Calculated properties

Formula, Space group, Case, Functional, Remark, Atomic volume [Å³/atom], experiment
cubic double perovskite strontium aluminum tantalate, -, -, WC, -, 11.8, -
cubic Cu4PdSb, F-43m, at 4 GPa, MACE-MPA-0 (machine-learned potential), -, 13.8, -
tetragonal Rh2FeTa, P4/mmm, -, r2SCAN, doubtful, 14.3, -
tetragonal AgCuTi4, P4/mmm, -, HSE06, -, 16.2, -
triclinic Zn4SiGe3N8, P1, -, PBEsol, -, 11.0, -
cubic GaNiFe2, F-43m, -, HSE06, -, 12.1, GaNiFe2 (Fm-3m): volume = 12.07 Å³/atom (diffraction)
rock salt tantalum carbide, -, -1.5% uniaxial strain along [111], HSE06, -, 10.9, unstrained TaC (Fm-3m): volume = 11.04 Å³/atom (diffraction)
orthorhombic CuK2I, Cmcm, -, SG4, -, 39.2, -
rhombohedral RhNaTe2, R-3m, -, r2SCAN+D3(BJ)-ATM, -, 24.9, -
orthorhombic Cu4AgLi5, Cmmm, -, PBEsol, -, 13.4, -
Pd3In, R-3m, -, optPBE-vdW, -, 16.6, -
orthorhombic Zn3CdTeSSe2, Amm2, -, HSE06, -, 25.2, -
ScRhAu2, P4/mmm, -, AM05, -, 16.2, -
trigonal Ga4PAsSb2, P3m1, -, AM05, -, 25.0, -
tetragonal AlGa2Ir3, P4/mmm, +0.75% biaxial strain in the (001) plane, LDA, -, 13.5, -
tetragonal Al3Cu3NbTa, P4mm, +3% biaxial strain in the (001) plane, r2SCAN, -, 15.0, -
trigonal HfLi2I6, P-31m, -, r2SCAN+D3(BJ), -, 34.1, -
Ge13C, I-4m2, -2% biaxial strain in the (001) plane, PET-OMAD-S (machine-learned potential), -, 20.5, -
trigonal Ga3In3As4Sb2, P3m1, -, vdW-DF-cx, -, 28.4, -
W5Au, Cmmm, -, EAM (force field), -, 16.5, -
Al6P2As3Sb, P3m1, -, r2SCAN, -, 23.1, -
orthorhombic B5N3PAs, Imm2, +1.5% biaxial strain in the (100) plane, r2SCAN, -, 8.6, -
monoclinic Al4In2AsPSb4, Cm, -, PBEsol, -, 28.2, -
H2Sb2ZrO6, P-3m1, -, HSE06+D3, -, 16.0, -